Computed values

compound & symmetry & method & volume per atom [Å^3/atom] & measured \\
\hline
LaCuSn & P63/mmc & r2SCAN & 25.2 & - \\
antifluorite potassium sulfide & - & r2SCAN & 33.9 & volume 33.65 Å³/atom (diffraction) \\
K2NiF4-type Sr$_{2}$CoO$_{4}$ & - & r2SCAN & 12.8 & - \\
LuBiO2Cl2 & P21/m & r2SCAN+D4 & 18.2 & - \\
Re$_{47}$Pb & P$\bar{6}$2m & r2SCAN & 14.8 & - \\
Ce$_{8}$B$_{4}$C$_{5}$N$_{3}$ & Cm & r2SCAN+rVV10 & 14.6 & - \\
Lu$_{2}$HgS$_{4}$ & P$\bar{1}$ & r2SCAN & 25.6 & - \\
ThTcRuP2 & Pnma & r2SCAN & 17.9 & - \\